{"formula": "Pb3O4", "sg": "Pbam", "xc": "r2SCAN shifted to the HSE06 gap", "refractive index in the long-wavelength limit": 2.38, "ε∞": 5.68, "n(589 nm)": 2.55, "double refraction at long wavelengths": 0.116, "birefringence value (Δn) at λ = 589 nm": 0.122, "energy at which direct absorption first reaches 1 per micrometre [eV]": 2.59, "observed": "Pb3O4 (minium, P42/mbc): refractive index = 2.4 (at 589 nm); Pb3O4 (tetragonal, P42/mbc): size of the birefringence = 0.01 (at 589 nm)"}
{"formula": "CsPaOBr4", "sg": "C2/m", "xc": "r2SCAN shifted to the HSE06 gap+SOC", "refractive index in the long-wavelength limit": 1.87, "ε∞": 3.51, "n(589 nm)": 1.92, "double refraction at long wavelengths": 0.124, "birefringence value (Δn) at λ = 589 nm": 0.150, "Abbe number (νd)": 23}
{"formula": "gadolinium tantalate", "sg": "Cmc2_1", "xc": "r2SCAN shifted to the HSE06 gap", "refractive index in the long-wavelength limit": 2.08, "ε∞": 4.32, "n(589 nm)": 2.12, "double refraction at long wavelengths": 0.030, "birefringence value (Δn) at λ = 589 nm": 0.035, "Abbe number (νd)": 35}
{"formula": "Sn2VI6", "sg": "C2/m", "xc": "r2SCAN+U+rVV10 shifted to the HSE06 gap", "refractive index in the long-wavelength limit": 2.49, "ε∞": 6.22, "n(589 nm)": 2.74, "double refraction at long wavelengths": 0.100, "birefringence value (Δn) at λ = 589 nm": 0.135, "energy at which direct absorption first reaches 1 per micrometre [eV]": 2.65}
{"formula": "wurtzite CdO", "sg": "P63mc", "xc": "r2SCAN shifted to the HSE06 gap", "refractive index in the long-wavelength limit": 2.32, "ε∞": 5.37, "n(589 nm)": 2.15, "double refraction at long wavelengths": 0.089, "birefringence value (Δn) at λ = 589 nm": 0.126, "energy at which direct absorption first reaches 1 per micrometre [eV]": 1.11, "observed": "CdO (Fm-3m): refractive index = 2.49 (at 671 nm, lithium light); CdO (rock salt, Fm-3m): electronic permittivity = 6.2"}
{"formula": "Ra2UHfO6", "sg": "Fm-3m", "xc": "r2SCAN+U shifted to the HSE06 gap", "refractive index in the long-wavelength limit": 2.06, "ε∞": 4.23, "n(589 nm)": 2.11, "energy at which direct absorption first reaches 1 per micrometre [eV]": 2.86, "calculated absorption onset energy minus bandgap [eV]": 0.18, "energy at which direct absorption first reaches 10 per micrometre [eV]": 5.80}
{"formula": "Li4(BH4)(NH2)3", "sg": "I2_13", "xc": "r2SCAN shifted to the HSE06 gap", "refractive index in the long-wavelength limit": 1.58, "ε∞": 2.49, "n(589 nm)": 1.59, "Abbe number (νd)": 47, "energy at which direct absorption first reaches 1 per micrometre [eV]": 5.47, "calculated absorption onset energy minus bandgap [eV]": 0.24}
{"formula": "ramsdellite titanium dioxide", "sg": "Pnma", "xc": "r2SCAN shifted to the HSE06 gap", "refractive index in the long-wavelength limit": 2.28, "ε∞": 5.18, "n(589 nm)": 2.36, "double refraction at long wavelengths": 0.257, "birefringence value (Δn) at λ = 589 nm": 0.281, "Abbe number (νd)": 20, "observed": "TiO2 (phase not stated): refractive index = 2.7 (in the visible); TiO2 (rutile, P42/mnm): electronic permittivity = 7.37 (weighted mean over directions), size of the birefringence = 0.287 (visible)"}
{"formula": "CsRbEu2Sb2", "sg": "P4mm", "xc": "r2SCAN+rVV10 shifted to the HSE06 gap", "refractive index in the long-wavelength limit": 2.47, "ε∞": 6.10, "n(589 nm)": 2.32, "double refraction at long wavelengths": 0.119, "birefringence value (Δn) at λ = 589 nm": 0.153, "energy at which direct absorption first reaches 1 per micrometre [eV]": 1.52}
{"formula": "NaMg2AlF8", "sg": "Cmmm", "xc": "r2SCAN shifted to the HSE06 gap", "refractive index in the long-wavelength limit": 1.36, "ε∞": 1.86, "n(589 nm)": 1.37, "double refraction at long wavelengths": 0.010, "birefringence value (Δn) at λ = 589 nm": 0.010, "Abbe number (νd)": 130}
{"formula": "Cs3K2AgBi2", "sg": "R-3m", "xc": "r2SCAN+rVV10 shifted to the HSE06 gap", "refractive index in the long-wavelength limit": 2.74, "ε∞": 7.53, "n(589 nm)": 3.88, "double refraction at long wavelengths": 0.399, "birefringence value (Δn) at λ = 589 nm": 1.071, "energy at which direct absorption first reaches 1 per micrometre [eV]": 1.51}
{"formula": "Tl5AtF8", "sg": "I-4", "xc": "r2SCAN shifted to the HSE06 gap", "refractive index in the long-wavelength limit": 1.93, "ε∞": 3.71, "n(589 nm)": 1.99, "double refraction at long wavelengths": 0.068, "birefringence value (Δn) at λ = 589 nm": 0.075, "Abbe number (νd)": 19}
{"formula": "C8H20S2Si2", "sg": "P-1", "xc": "r2SCAN+rVV10 shifted to the HSE06 gap", "refractive index in the long-wavelength limit": 1.67, "ε∞": 2.80, "n(589 nm)": 1.70, "double refraction at long wavelengths": 0.035, "birefringence value (Δn) at λ = 589 nm": 0.038, "Abbe number (νd)": 45}
{"formula": "Ca2MnF6", "sg": "P4_2/mnm", "xc": "r2SCAN+U shifted to the HSE06 gap", "refractive index in the long-wavelength limit": 1.44, "ε∞": 2.07, "n(589 nm)": 1.45, "double refraction at long wavelengths": 0.024, "birefringence value (Δn) at λ = 589 nm": 0.025, "Abbe number (νd)": 87}
{"formula": "MnVO(PO4)", "sg": "P-1", "xc": "r2SCAN+U shifted to the HSE06 gap", "refractive index in the long-wavelength limit": 1.85, "ε∞": 3.41, "n(589 nm)": 1.89, "double refraction at long wavelengths": 0.102, "birefringence value (Δn) at λ = 589 nm": 0.120, "Abbe number (νd)": 27}
{"formula": "Na2LaNpO6", "sg": "P2_1/c", "xc": "r2SCAN shifted to the HSE06 gap+SOC", "refractive index in the long-wavelength limit": 2.02, "ε∞": 4.10, "n(589 nm)": 2.10, "double refraction at long wavelengths": 0.009, "birefringence value (Δn) at λ = 589 nm": 0.009, "Abbe number (νd)": 15}